DFT results

Compound  Symmetry  System  Theory  Remark  Magnetic moment [μB/atom]  experimental value
Tl2MnO3  Pnma  -  PBE+U  -  0.50  -
wurtzite manganese mononitride  -  -  r2SCAN  -  1.07  -
KCu3MnS4  P-43m  -  LDA  -  0.33  -
ErNi4Ag  F-43m  -  PBEsol  doubtful: the run may have ended in a false, metastable or unconverged electronic or spin state  0.66  -
CuFe2O4  Fd-3m  -  WC  -  0.43  saturation moment per atom = 0.186 μB (spinel, 0 K)
CaFeCO2  P4/mmm  -  vdW-DF-C09  -  0.31  -
MnNiP  P-62m  -  TPSS  -  0.77  -
Ti3Co3GeSi2  P-62m  +1% uniaxial deformation along [1-100]  PBE  -  0.03  -
Li2NiTiS4  P2/m  +2% uniaxial strain along [001]  PBEsol  -  0.04  -
RuPtAgAl  P-43m  -  PBEsol  doubtful  0.10  -
B2 BeCo  -  -  PBE  -  0.17  -
Ti2CoCu  P4/mmm  (100) biaxial strain, ε = -1%  PBE  -  0.11  -
NiFe  P-6m2  -2.4% uniaxial deformation along [1-100], cell otherwise fixed  PBE  -  1.57  unstrained Fe0.5Ni0.5 (alloy, Fm-3m): saturation moment per atom = 1.65 μB (magnetisation)
Nb4CrN5  C2/m  -  r2SCAN  -  0.25  -
CoZrN2Cl  F222  -  PBEsol  -  0.00  -
RhCo2  C2/m  -3% uniaxial strain along [010], other dimensions held  LDA  -  0.93  -
NiBrI  R3m  -  PBE  -  0.00  -
MnNiAgCd  P4mm  -  LAK  -  1.17  -
Ag2MnI6O18  P3  -  PBE+U  -  0.11  -
Mn3Co2Pt5  P2/m  +3.38% shear strain between [001] and [010]  PBE  -  1.65  -
K2ZnMn2O6  C2221  -  PBE+U  -  0.55  -
CdCl2-type CoCl2  R-3m  -2.25% biaxial strain in the (0001) plane, other dimensions held  LDA  -  1.00  -
HfV3O8  C222  -  PBEsol  -  0.25  -
Fe3SeTe2  P4mm  +1.5% uniaxial deformation along [100]  PBE+D3(BJ)  -  0.97  -